Calculated properties

tetragonal La3Si2 [P4/mbm] / vdW-DF3-opt2 / atomic volume 27 Å³/atom
CuAu-type NbIr / revPBE / ΔH_f -0.5 eV/atom
EuCdGeS4 [Ama2] / optB88-vdW / Eu spin moment 6.75 μ_B
cubic CdO [Fm-3m] / r2SCAN+rVV10 / ΔH_f -1.3 eV/atom; vs observed: formation enthalpy -258.2 kJ/mol (monteponite)
RuB2-type OsB2 / DFT (LDA) / ΔH_f -0.2 eV/atom
monoclinic ZrO2 [P21/c] / rev-vdW-DF2 / bulk modulus B 168 GPa; vs observed: bulk modulus 159 GPa (powder, 298 K, synchrotron X-ray diffraction under hydrostatic pressure)
cubic Zr3Al [Pm-3m] / rVV10 / atomic volume 21 Å³/atom; vs observed: volume 21.18 Å³/atom (diffraction)
Nb2CAs MAX phase [P63/mmc] / BEEF-vdW / G (polycrystalline average) 119 GPa / E (polycrystalline average) 299 GPa / polycrystalline Poisson's ratio ν 0.252 / elastic stiffness c11 323 GPa / elastic stiffness c12 107 GPa / elastic stiffness c13 156 GPa
orthorhombic CsYZnSe3 [Cmcm] / revTPSS / atomic volume 30 Å³/atom; vs observed: volume 29.82 Å³/atom (153 K, diffraction)
kamiokite (Fe2Mo3O8), cell and ions relaxed in r2SCAN+U / r2SCANh / theoretical VBM–CBM gap 1.3 eV; vs observed: band gap 1.0 eV (polar hexagonal A2Mo3O8 (kamiokite type), single crystal, optical transmittance)
NiCO3 [R-3c] / AM05 / Ni spin moment 1.49 μ_B; vs observed: ordered moment 1.9 μB (for Ni, at 4.5 K, by neutron diffraction, on a powder)
orthorhombic TlPbI3 [Cmcm], structure relaxed with r2SCAN+rVV10 / B3LYP / theoretical VBM–CBM gap 3.2 eV; vs observed: band gap 2.23 eV (powder, 295 K, diffuse reflectance)
α-GeSe [Pnma] / r2SCAN+D3 (remark: D3 may have made this false; of the electrons alone, at long wavelengths) / refractive index (RI) 3.49 / n_max − n_min 0.190; vs observed: refractive index 4.25 (at 589 nm)
rhombohedral CsGeCl3 [R3m], structure relaxed with r2SCAN+rVV10 / LC-ωPBE / theoretical VBM–CBM gap 7.0 eV
Mg3(BO3)2 [Pnnm] / PBE0 / ΔH_f -2.8 eV/atom
columbite CoNb2O6 / PBE0 / ΔH_f -2.5 eV/atom
scheelite-type LiGdF4 / PBE0 / bulk modulus B 81 GPa; vs observed: bulk modulus 76 GPa (Birch-Murnaghan fit)
α-NbO2 / r2SCAN+D3 / theoretical lowest direct bandgap 0.79 eV
SrHfO3 [Pnma], on the r2SCAN structure / evGW0 / theoretical lowest direct bandgap 6.86 eV; vs observed: SrHfO3 (Pnma): band gap 6.1 eV (film, spectroscopic ellipsometry)
Heusler Ni2NbGa / DFT-HSE06 / ΔH_f -0.4 eV/atom
orthorhombic CsGdZnTe3 [Cmcm] / BLYP (remark: in its own antiferromagnetic order) / net magnetic moment μ 0.0 μ_B/atom
Y2Mo4O15 [P21/c] / DFT-HSE06 / ΔH_f -2.4 eV/atom
rhombohedral Th3N4 [R-3m] / AM05 / length of lattice vector a 3.854 Å / lattice parameter c 26.963 Å; vs observed: a = 3.871, c = 27.385 Å (hR7)
szomolnokite (FeSO4·H2O) / r2SCAN+D4 / G (polycrystalline average) 25.5 GPa / E (polycrystalline average) 66.4 GPa / polycrystalline Poisson's ratio ν 0.299 / elastic stiffness c11 131 GPa / elastic stiffness c12 61.9 GPa / elastic stiffness c13 37.2 GPa
tetragonal HfAu [P4/nmm] / DFT-PBE / ΔH_f -0.5 eV/atom
α-BiNbO4 / r2SCAN+rVV10 / length of lattice vector a 5.677 Å / b 11.664 Å / lattice parameter c 4.988 Å; vs observed: a = 5.683, b = 11.717, c = 4.985 Å (diffraction, on the paper's own axes)
D022 NbAl3 / optB86b-vdW / ΔH_f -0.4 eV/atom
monoclinic La2Ti2O7 [P21] / r2SCAN0 (remark: of the electrons alone, at long wavelengths) / refractive index (RI) 2.13 / n_max − n_min 0.0764
orthorhombic BaTi4O9 [Pmmn] / B3LYP (remark: of the electrons alone, at long wavelengths) / refractive index (RI) 2.19 / n_max − n_min 0.0373; vs observed: refractive index 2.44 (orthorhombic, at 589 nm, greatest principal value)
rocksalt BaSe / DFT-r2SCAN / ΔH_f -2.4 eV/atom; vs observed: formation enthalpy -89 kcal/mol (298.15 K)
spinel CdFe2O4 / PBE+D3 (remark: in its own antiferromagnetic order) / net magnetic moment μ 0.0 μ_B/atom
skutterudite CeOs4P12 / vdW-DF3-opt2 / atomic volume 16 Å³/atom